Simulation summary

Rb4SnO4 [P-1]; r2SCAN; average volume per atom 22.6 Å³ per atom [measured: volume 22.45 Å³/atom (293 K, diffraction)]